| Compound | Space group | Case | Theory | Remark | Result | expt. |
|---|---|---|---|---|---|---|
| Nb₂Ti₂In₂N₃ | R3̄m | - | DFT (r2SCAN) | - | mean atomic volume 14 A^3/atom | - |
| IrRuP₂ | P2₁/m | (011) surface | RPBE | - | H adsorption energy (RPBE) -0.10 eV | - |
| CuCoLaCaGe₂N₂ | Pmm2 | - | DFT (r2SCAN) | - | calculated band gap Eg 0.0 eV | - |
| Ca₄SbSe₃ | Immm | - | r2SCAN+rVV10 | - | calculated band gap Eg 0.4 eV | - |
| Ra2P2S6 | R-3m | - | r2SCAN+rVV10 | - | mean atomic volume 26 A^3/atom | - |
| HoOCl | P4/nmm | - | derived from a search for surface states (r2SCAN+rVV10) | 4f levels left out | fraction of the bulk semilocal band gap retained at the surface 97 % | - |
| B₁₄As₃P₁₁ | C2 | point defect Hᵢ | r2SCAN+rVV10, against HSE06's band edges | - | trap depth of the deepest defect level, relative to the nearest band edge 0.85 eV; donor ionization energy 1.04 eV; acceptor energy level EA measured from the top of the valence band 1.49 eV; ΔE_form(H_i, q = +1) at the VBM 2.21 eV | - |
| BaLiTeF | P4/nmm | - | hybrid DFT (HSE06) | - | calculated band gap Eg 3.4 eV | - |
| MnFeAu2 | I4/mmm | (112) surface, slab: large | DFT (r2SCAN) | - | E_ads(C) from r2SCAN 3.25 eV; E_ads(O) from r2SCAN -0.43 eV; r²SCAN adsorption energy difference ΔE_C* − ΔE_O* 3.68 eV | - |
| InCo₄Nb | F4̄3m | - | DFT (r2SCAN) | - | net spin moment 1.0 μB/atom | - |
| Zn2Al2Te5 | C2 | carriers: holes | HSE06 with spin-orbit coupling where it matters, at 300 K | - | density of states effective mass of holes calculated with the HSE06 hybrid functional 0.48 m_e | - |
| Al₂SbAs | P6₃mc | point defect Hᵢ | r2SCAN+rVV10, against HSE06's band edges | - | donor ionization energy 0.87 eV; acceptor energy level EA measured from the top of the valence band 0.23 eV; trap depth of the deepest defect level, relative to the nearest band edge 0.23 eV; ΔE_form(H_i, q = +1) at the VBM 1.61 eV | - |
| Sc₂O₂Te | I4/mmm | - | r2SCAN+rVV10 | - | calculated density 5.16 g/cc; ΔE vs. competing phases 33 meV atom⁻¹; cohesive energy 6.37 eV/atom | - |
| hexagonal neodymium oxide | - | - | DFT (r2SCAN) | - | bulk modulus K 135 GPa | bulk modulus = 142 GPa (XRD under pressure) |
| K₁₆N₁₆O₁₆ClF₃₁ | P1 | - | r2SCANh | - | net spin moment 0.0 μB/atom | - |
| Ga₄Ni₃Si₃ | Im3̄m | - | DFT (r2SCAN) | - | calculated density 6.41 g/cc; ΔE vs. competing phases 233 meV atom⁻¹; cohesive energy 4.04 eV/atom; N(EF) 0.43 per eV per atom | - |
| V₁₇Ca₃O₂₀ | R3̄m | - | r2SCAN+U | - | net spin moment 0.1 μB/atom | - |
| BeGa2SnAs4 | Pmn21 | - | DFT (r2SCAN) | - | net spin moment 0.0 μB/atom | - |
| Be₂SeS | I4̄2d | point defect P_S | the study of a defect (r2SCAN, against HSE06's band edges, with one trapped carrier's self-interaction removed) | - | defect formation energy at mid-gap under the most favorable growth conditions 0.66 eV | - |
| Hg₂Ta₃C₂ | R3̄m | - | DFT (r2SCAN) | - | calculated density 15.21 g/cc; ΔE vs. competing phases 153 meV atom⁻¹; cohesive energy 6.07 eV/atom; N(EF) 0.49 per eV per atom | - |
| TaTlO₄ | P2/c | - | hybrid DFT (HSE06) | - | calculated smallest direct band-gap energy Eg,dir 3.89 eV; calculated band gap with SOC 3.66 eV | - |
| Al₉Ru₁₆Ta₇ | P4/mmm | - | DFT (r2SCAN) | - | mean atomic volume 14 A^3/atom | - |
| VB2 | I41/amd | - | DFT (r2SCAN) | - | mean atomic volume 8 A^3/atom | VB2 (P6/mmm): volume = 7.82 Å³/atom (diffraction) |
| Ti₄Cd₂N₃ | P6̄m2 | face: (1 0 6) | DFT (r2SCAN) | - | proportion of the equilibrium crystal habit covered by {106} faces 0.0 % | - |